PtSi2Zr (Pmc21, #26) | PET-OMat-S (machine-learned potential) (remark: doubtful: it relaxed to a cell whose proportions differ from the given one's by over 8%) | V/N 17 Å^3/atom
InGaN2 (P4/mmm) | PBEsol | V/N 11 Å^3/atom
HfO4Si (I41md, #109) | PBEsol | V/N 10 Å^3/atom; vs experiment: HfO4Si (I41/amd): volume 10.73 Å³/atom (diffraction)
Ge4Hf3Si4Zr (C222, #21) | PET-OMat-S (machine-learned potential) | V/N 17 Å^3/atom
HfN3TiZr (Fmm2, #42) | RPBE | V/N 12 Å^3/atom
InAlPSb (R3m) | PBE | V/N 28 Å^3/atom
SeTeZr (P-3m1, #164) | PBE+D3(BJ) | V/N 26 Å^3/atom
rutile GeO2 (P42/mnm) | SevenNet-l3i5 (machine-learned potential) | V/N 10 Å^3/atom; vs experiment: volume 9.21 Å³/atom (diffraction)
InN | PET-OMat-S (machine-learned potential) | V/N 16 Å^3/atom; vs experiment: volume 15.39 Å³/atom (diffraction)
NiPdSn2 (Pmn21, #31) | PBEsol | V/N 18 Å^3/atom
AgInSe2 (P4/nmm, #129) | MACE-MPA-0 (machine-learned potential) | V/N 24 Å^3/atom; vs experiment: AgInSe2 (I-42d): volume 27.27 Å³/atom (diffraction)
HgLiTe (Pnma, #62) | PBEsol | V/N 23 Å^3/atom
YS (Immm) | PBEsol | V/N 20 Å^3/atom; vs experiment: YS (Fm-3m): volume 20.65 Å³/atom (diffraction)
Rb2SnClI5 (I4mm) | PBE | V/N 45 Å^3/atom
Cu2InGaSe4 (I-42m) | LDA | V/N 22 Å^3/atom
HgS2Se2SnZn (C2, #5) | PET-OMAD-S (machine-learned potential) | V/N 25 Å^3/atom
BAlN2 (Pmn21) | PET-OMat-S (machine-learned potential) | V/N 8 Å^3/atom
chalcopyrite AgGaS2 (I-42d) | PBEsol | V/N 21 Å^3/atom; vs experiment: volume 21.30 Å³/atom (diffraction)
Mg4P4PbSn (I-42m, #121) | PBE | V/N 22 Å^3/atom
ZrTiTe4 (P2/m) | PBE+D3(BJ) | V/N 27 Å^3/atom
Ba5BiGaO2Sr (Pmm2, #25) | r²SCAN | V/N 31 Å^3/atom
AsGa3PSb (P3m1, #156) | MACE-MPA-0 (machine-learned potential) | V/N 25 Å^3/atom
Si | PET-OMat-S (machine-learned potential) | V/N 20 Å^3/atom; vs experiment: volume 20.02 Å³/atom (298 K, diffraction)
BInN4Sc2 (Cm, #8) | PET-OMat-S (machine-learned potential) | V/N 14 Å^3/atom
Mn2CoNiP2 (P21/m) | PBEsol | V/N 11 Å^3/atom
Pd6InPb (P4/mmm) | r²SCAN | V/N 17 Å^3/atom
Pd (Fm-3m) | r²SCAN | V/N 15 Å^3/atom; vs experiment: volume 14.71 Å³/atom (diffraction)
BaHf2O6Pb (I-42m, #121) | SevenNet-0 (machine-learned potential) | V/N 15 Å^3/atom
Pb4SSeTe2 (Pmmm, #47) | PBEsol | V/N 30 Å^3/atom
MgGeNP (P3m1) | MACE-MPA-0 (machine-learned potential) | V/N 17 Å^3/atom
tetragonal As2BaNi2 | PET-OMat-S (machine-learned potential) | V/N 20 Å^3/atom
Al3O6Sc (Cm, #8) | PBEsol | V/N 10 Å^3/atom